First-principles data

Q: What does DFT (r2SCAN) give for orthorhombic MgCN₂ (F222, No. 22)?
A: The formation enthalpy is -0.65 eV atom⁻¹.
Measurements on MgCN2 (R-3m) find a formation enthalpy of -61 kcal/mol (298 K).

Q: What does DFT (r2SCAN) give for cubic Li₂AuBi (Fm3̄m, No. 225)?
A: The formation enthalpy is -0.43 eV atom⁻¹.

Q: What does DFT (r2SCAN) give for orthorhombic LaTiNbO₆ (P2₁2₁2₁, No. 19)?
A: The formation enthalpy is -3.39 eV atom⁻¹.

Q: What does r²SCAN+rVV10 give for rhombohedral TlOBr (R3̄m, No. 166)?
A: The formation enthalpy is -0.71 eV atom⁻¹.

Task: estimate the DFT (r2SCAN) result for tetragonal Li₂CdSiO₄ (I4̄2m, No. 121).
Answer: formation enthalpy -2.38 eV atom⁻¹

Q: What does r²SCAN+D4 give for triclinic NbOBr₂ (P1̄, No. 2)?
A: The formation enthalpy is -1.79 eV atom⁻¹.

Task: estimate the DFT (r2SCAN) result for orthorhombic Sr₂GaSn (Amm2, No. 38).
Answer: formation enthalpy -0.68 eV atom⁻¹

Task: estimate the r²SCAN+rVV10 result for tetragonal RbCo₂P₂ (I4/mmm, No. 139).
Answer: formation enthalpy -0.57 eV atom⁻¹

Q: What does DFT (r2SCAN) give for rhombohedral NaTlS₂ (R3̄m, No. 166)?
A: The formation enthalpy is -0.69 eV atom⁻¹.

Task: estimate the r²SCAN+rVV10 result for tetragonal Y₂GeN₂ (P4/nmm, No. 129).
Answer: formation enthalpy -1.41 eV atom⁻¹

Q: What does r²SCAN+rVV10 give for orthorhombic RaSrSb (Pnma, No. 62)?
A: The formation enthalpy is -0.98 eV atom⁻¹.

Task: estimate the DFT (r2SCAN) result for trigonal NiIrBeB (P3m1, No. 156).
Answer: formation enthalpy -0.26 eV atom⁻¹

Task: estimate the r²SCAN+rVV10 result for orthorhombic Ac₂SnTe₄Se₃ (Ama2, No. 40).
Answer: formation enthalpy -1.27 eV atom⁻¹

Task: estimate the r²SCAN+rVV10 result for Cs3Ta3O6(BO3)2 (P31m).
Answer: formation enthalpy -2.85 eV atom⁻¹

Task: estimate the r²SCAN+rVV10 result for Cs2NaInBr6 (Fm-3m).
Answer: formation enthalpy -1.64 eV atom⁻¹

Task: estimate the r²SCAN+D4 result for rhombohedral BiBr₃ (R3̄, No. 148).
Answer: formation enthalpy -0.83 eV atom⁻¹
In the lab, BiBr3 (P21/c) shows a formation enthalpy of -66 kcal/mol (298 K).

Task: estimate the r²SCAN+D4 result for TaI3F6 (P1).
Answer: formation enthalpy -2.28 eV atom⁻¹

Q: What does r²SCAN+rVV10 give for CoSc7Cl12 (R-3)?
A: The formation enthalpy is -2.13 eV atom⁻¹.

Q: What does r²SCAN+rVV10 give for monoclinic KMgSiP₂ (C2/m, No. 12)?
A: The formation enthalpy is -0.59 eV atom⁻¹.

Q: What does DFT (r2SCAN) give for monoclinic Li₁₀Zr₆S₁₇ (C2/m, No. 12)?
A: The formation enthalpy is -1.71 eV atom⁻¹.

Q: What does r²SCAN+D4 give for CeBiO3(IO3) (Pca21)?
A: The formation enthalpy is -1.80 eV atom⁻¹.

Task: estimate the DFT-PBEsol result for tetragonal MgCuGe (P4/nmm, No. 129).
Answer: formation enthalpy -0.21 eV atom⁻¹

Q: What does r²SCAN+rVV10 give for monoclinic SiSe₂ (P2₁/c, No. 14)?
A: The formation enthalpy is -0.50 eV atom⁻¹.
As measured, SiSe2 (Ibam) has a formation enthalpy of -180 kJ/mol (298 K, thermochemical tables).

Q: What does optB86b-vdW give for cubic InI (Fm3̄m, No. 225)?
A: The formation enthalpy is -0.45 eV atom⁻¹.
As measured, InI (Cmcm) has a formation enthalpy of -116.4 kJ/mol (298 K).